C15 NpFe2 (Fd-3m): theory against experiment

### Volume
| source | value | notes |
|---|---|---|
| PBE | 14.45 Å³/atom | calculated |
| r2SCAN | 15.74 Å³/atom | calculated |
| experiment | 15.19 Å³/atom | diffraction |

### Net moment
| source | value | notes |
|---|---|---|
| r2SCAN | 0.02 μB/atom | calculated |
| PBE | 0.097 μB/atom | calculated |
| experiment | 1.127 μB | saturation moment per atom, polycrystal, magnetization |